DFT results

Experiment gives CoLiN2Sr2 (P42/mnm) a = 5.424, c = 7.307 Å (single crystal, 293 K, single-crystal X-ray diffraction). PBE gives CoLiN2Sr2 (P42/mnm) a lattice parameter a of 5.398 Å and a lattice parameter c of 7.376 Å.

PBE gives Ge4HfNb (F222) a lattice parameter a of 5.154 Å, a cell length b of 8.841 Å, a lattice parameter c of 9.041 Å, a volumetric mass density of 9.060 g/cm³, a mean NN distance of 2.691 Å and a Hf–neighbour distance averaged over the 10 closest atoms of 2.864 Å.

PBEsol predicts that InNa3 (I4/mmm) has a lattice parameter a of 4.835 Å and a lattice parameter c of 9.829 Å.

PBEsol predicts that ordered Sn0.2Si0.8C (R3m) has a lattice parameter a of 3.177 Å, a lattice parameter c of 39.23 Å, a volumetric mass density of 4.229 g/cm³, a mean NN distance of 1.905 Å and a Sn–neighbour distance averaged over the 4 closest atoms of 2.085 Å.

PBE predicts that a cadmium atom occupying a gallium lattice site (site 2 of 3) in ordered In0.2Ga0.6Al0.2As (Cm) (sublattice concentration 1/9) has a lattice parameter a of 7.173 Å, a cell length b of 4.142 Å, a lattice parameter c of 17.08 Å, an average nearest-neighbor distance at the 4-coordinate dopant site of 2.631 Å and a volumetric strain based on volume per atom of 1.093 %.

r²SCAN+rVV10 predicts that HfSnS4 (P-3m1) has a lattice parameter a of 3.642 Å and a lattice parameter c of 11.83 Å.

In the lab, GaO6SbSr2 (I4/m) shows a = 7.88 Å (tetragonal) and a density of 6.22 g/cm³ (tetragonal). r²SCAN gives tetragonal double perovskite GaO6SbSr2 a lattice parameter a of 5.535 Å, a lattice parameter c of 7.961 Å, a volumetric mass density of 6.300 g/cm³, a mean NN distance of 2.103 Å and a minimum nearest-neighbour distance of 1.975 Å.

rev-vdW-DF2 predicts that NbSe2Te2W (P3m1) has a lattice parameter a of 3.491 Å and a lattice parameter c of 13.56 Å.

PBE gives a nitrogen atom occupying a carbon lattice site (site 1 of 2) in 4H-CSi (sublattice concentration 1/16) a lattice parameter a of 3.092 Å, a lattice parameter c of 10.09 Å, an average nearest-neighbor distance at the 4-coordinate dopant site of 1.930 Å and a volumetric strain based on volume per atom of -0.511 %.

PBEsol predicts that a sheet of WSe2 has a lattice parameter a of 3.270 Å and a vertical height h between the lowest and highest atoms of 3.350 Å.

PBEsol gives O4TiW (Cmmm) a lattice parameter a of 6.632 Å, a cell length b of 6.861 Å, a lattice parameter c of 2.840 Å, a volumetric mass density of 7.600 g/cm³, a mean NN distance of 1.971 Å and a W–neighbour distance averaged over the 6 closest atoms of 1.999 Å.

PBE predicts that a bismuth atom occupying a cadmium lattice site (site 1 of 2) in Cd3Mg2Te6Zn (P2) (sublattice concentration 1/6) has a lattice parameter a of 6.550 Å, a cell length b of 6.600 Å, a lattice parameter c of 10.37 Å, an average nearest-neighbor distance at the 4-coordinate dopant site of 3.114 Å and a volumetric strain based on volume per atom of 2.533 %.

In the lab, GePt (Pnma) shows a = 5.75, b = 3.72, c = 6.11 Å (powder, X-ray diffraction, on the paper's own axes). PBE gives MnP-type GePt (Pnma) a lattice parameter a of 5.829 Å, a cell length b of 3.746 Å, a lattice parameter c of 6.169 Å, a volumetric mass density of 13.20 g/cm³, a mean NN distance of 2.511 Å and a minimum nearest-neighbour distance of 2.511 Å.

PBE+D3(BJ) gives Bi substituting for Te (site 3 of 3) in Sb4Se3Te3 (P1) (1 in 9) a lattice parameter a of 4.142 Å, a cell length b of 7.161 Å, a lattice parameter c of 9.944 Å, an average nearest-neighbor distance at the 6-coordinate dopant site of 3.092 Å and a volumetric strain based on volume per atom of -0.659 %.

PBE+D3(BJ) gives ordered W0.25Mo0.75S2 (Pm) a lattice parameter a of 7.016 Å, a cell length b of 3.154 Å, a lattice parameter c of 9.436 Å, a volumetric mass density of 5.851 g/cm³, a mean NN distance of 2.399 Å and a lattice angle β of the conventional cell of 98.21 °.

When MoNTa (P4/nmm) is measured, a = 3.081, c = 7.8 Å (Z phase, filled θ-CuTi type). PBE gives MoNTa (P4/nmm) a lattice parameter a of 3.091 Å and a lattice parameter c of 7.829 Å.